First-principles data

Within r2SCAN+D3(BJ), ZnCl2 (P4_2/nmc, #137) is found to have an average volume per atom of 23 A^3/atom. When ZnCl2 (P21/c) is measured, the volume is 25.33 Å³/atom (diffraction).

ordered Si0.5Ge0.25Sn0.25 (P-6m2, #187) (+2.4% biaxial strain in the (0001) plane) was studied in PET-MAD-S 1.6 (machine-learned potential), where its average volume per atom equals 25 A^3/atom.